ordered LaPdZn0.5Cd0.5 (space group P-3m1) was studied in r²SCAN, where its density of states within about 0.4 eV of the Fermi level equals 0.703 states/eV per atom.

C6H16CoN10O8 (space group P-1) (+3.6% biaxial strain in the (001) plane) was studied in optPBE-vdW, where its net magnetic moment equals 0.07 μB per atom.

Experimentally, unstrained NbO2 (I41/a) has a band gap of 0.88 eV. niobium dioxide (NbO2) (space group I4_1/amd) (+1.5% biaxial strain in the (001) plane) was studied in LAK, where its calculated band gap equals 0.00 eV.

Measurements on Pu (P21/m) find a volume of 20.04 Å³/atom (diffraction). plutonium (Pu) (space group I4/mmm) was studied in PBEsol (remark: doubtful), where its volume equals 19.2 Å³ per atom.

C2H8FN4O4P (space group Cc) was studied in HSE06+D3, where its shortest distance from F to its first shell of neighbours equals 1.572 Å and its longest distance from F to its first shell of neighbours equals 1.572 Å.

Within PBEsol, In5P2Bi2Sb (space group C2) is found to have a formation energy of -0.04 eV per atom.

Within HSE06, CdBH5 (space group C2/c) is found to have a calculated band gap of 3.56 eV.

WNb2 (space group P-1) was studied in r²SCAN, where its density equals 11.93 g/cm³, its mean distance to the nearest neighbour equals 2.768 Å, its lattice constant a equals 2.819 Å, its lattice constant b equals 5.396 Å, its lattice constant c equals 7.059 Å and its mean distance from the Nb site to its 8 nearest neighbours equals 2.819 Å.

Ti2Ru2In (space group P4/mbm) (on the lattice of Ti2Ni2In) was studied in r²SCAN, where its mean distance to the nearest neighbour equals 2.534 Å and its mean distance from the Ru site to its 11 nearest neighbours equals 2.690 Å.

Mg6SSeTe4 (space group P3m1) (+3.38% shear strain between [0001] and [11-20]) was studied in HSE06, where its calculated smallest direct gap equals 2.640 eV, its hole mass (harmonic mean over directions) equals 0.574 m_e, its energy relative to the unstrained cell equals 1.351 meV/atom and its shear stress equals 0.421 GPa.

Within MACE-MPA-0 (machine-learned potential), TaNb2WC4 (space group R-3m) (R-3m order with 40% unlike pairs) is found to have a volume of 11.1 Å³ per atom.

Within PBEsol+DMFT, CoPdNi (space group Imm2) (+1.6% biaxial strain in the (001) plane) is found to have a largest lasting moment of a d shell in the paramagnet of 1.703 μB and a largest instantaneous moment of a d shell of 1.908 μB.

SrZnSi (space group P-6m2) was studied in HSE06, where its density of states within about 0.2 eV of the Fermi level equals 0.249 states/eV per atom and its mean Fermi velocity equals 4.237 10⁵ m/s.

Cu2CdSnS3Se (space group P1) was studied in B3LYP, where its calculated band gap equals 1.24 eV.

Within r²SCAN, Pb3GeS2SeTe (space group I4mm) is found to have a density of 7.015 g/cm³, a mean distance to the nearest neighbour of 2.789 Å, a lattice constant a of 6.063 Å, a lattice constant c of 24.86 Å and a mean distance from the Ge site to its first shell of neighbours of 2.655 Å.

YAB (YAl3B4O12) (space group R32) (at 12 GPa) was studied in HLE17 (remark: doubtful), where its hole mass (harmonic mean over directions) equals 9.010 m_e.